At the PBEsol level, Mg2CdCaSe4 (space group Cm) shows a mean electron mass of 0.19 electron masses.

According to PBE, Na2Mg2NiGa (space group Fmmm) has a volume of 21.2 Å³ per atom.

At the PBEsol+D3(BJ) level, ordered Ga1.5Al0.5O3 (space group #8) shows a hole mass (harmonic mean over directions) of 3.189 m_e.

According to PBE, 3R-LiTiS2 (space group R-3m) (remark: doubtful) has a net moment of 0.06 μB per atom.

According to PBEsol, Ag2TaNbO6 (space group #146) (+3% biaxial strain in the (0001) plane) (remark: doubtful) has a hole mass (harmonic mean over directions) of 2.515 m_e.

According to revPBE, Pt2Ge (space group #194) (on the lattice of Co2Ge) has a computed band gap of 0.00 eV.

At the PBEsol level, RuPdPtNi (space group Pmmm) shows an energy of formation of 0.14 eV per atom.

At the rev-vdW-DF2 level, SnMoSe4 (space group #156) (on the lattice of SnMoS4) shows a density of states within about 0.2 eV of the Fermi level of 0.224 states/eV per atom.

According to PBEsol, CoNiSi4 (space group #166) (-1.5% uniaxial strain along [0001]) (remark: doubtful) has a uniaxial stress, positive in tension of -4.312 GPa.

According to PBE, alpha-PbO2-type SnO2 (space group Pbcn) has a density of 6.763 g/cm³, a mean distance to the nearest neighbour of 2.064 Å, a lattice constant a of 4.789 Å, a lattice constant b of 5.825 Å, a lattice constant c of 5.306 Å and a mean distance from the Sn site to its 7 nearest neighbours of 2.265 Å. In the lab, SnO2 (Pbcn) shows a = 4.714, b = 5.727, c = 5.214 Å (powder, X-ray diffraction, on the paper's own axes). In the lab, SnO2 (tetragonal, P42/mnm) shows a density of 7 g/cm³.

According to LDA, AlB2N3 (space group Amm2) (remark: doubtful: it includes the strain energy of another functional's geometry) has an energy of formation of -1.22 eV per atom.

At the PBE level, Tb3NiSi2 (space group Pnma) shows a volume of 22.1 Å³ per atom.

According to LDA, In2O3 (indium(III) oxide) (space group #12) has a computed smallest direct gap of 0.650 eV. Measurements on In2O3 (cubic bixbyite, Ia-3) find a band gap of 2.7 eV (single crystal, photoemission).

At the r2SCAN+D3(BJ) level, Hf3Zr2S5Te5 (space group #156) (+1.5% biaxial strain in the (0001) plane) (remark: doubtful) shows a density of states within about 0.4 eV of the Fermi level of 0.139 states/eV per atom.

According to MACE-MPA-0 (machine-learned potential), ordered Nb0.5Ta0.5Al2 (space group #74) (remark: without LO-TO splitting) has a top optical phonon of 349 cm⁻¹.

At the PBEsol level, LiBiZr2Se6 (space group #25) (at 1 GPa) shows a volume of 27.8 Å³ per atom.

According to PBEsol, marcasite-type nickel diantimonide has a density of states within about 0.2 eV of the Fermi level of 0.413 states/eV per atom.

According to BLYP, low quartz (silicon dioxide) has an energy of formation of -2.88 eV per atom. When SiO2 (P3221) is measured, the formation enthalpy is -910.7 kJ/mol (alpha quartz, single crystal, 298.15 K).

According to PBE+D3(BJ), ReSSe (space group #186) has a lattice constant a of 3.134 Å, a lattice constant c of 12.62 Å, a density of 9.193 g/cm³ and a mean distance to the nearest neighbour of 2.437 Å.

According to SevenNet-l3i5 (machine-learned potential), Au2SrSnO4 (space group #164) (+3.6% biaxial strain in the (10-10) plane) has an energy relative to the unstrained cell of 17.44 meV/atom and a mean in-plane stress, positive in tension of 4.245 GPa.

According to PET-OMat-S (machine-learned potential), Al3PAsSb (space group P3m1) has a bulk modulus of 63 GPa.

According to r²SCAN, CdAl4O7 (space group C2/c) (+2.4% uniaxial strain along [100], other dimensions held) (remark: doubtful) has a hole mass (harmonic mean over directions) of 1.593 m_e.

According to PBEsol, L12 NbCo3 (space group #221) has a bulk modulus of 262 GPa.

At the PBE level, Li3AuI4 (space group I4/mmm) shows a lowest optical phonon at the zone centre (negative if imaginary) of 27.69 cm⁻¹.